DFT results

| compound | symmetry | experimental value | theory | result |
|---|---|---|---|---|
| ScGa2 | P21/m | ScGa2 (Imma): volume 18.06 Å³/atom (diffraction) | r2SCAN+D3(BJ) | mean atomic volume 17.9 Å³/atom |
| ScInN2 | P4mm | - | PBEsol | ΘD (elastic) 623.1 K |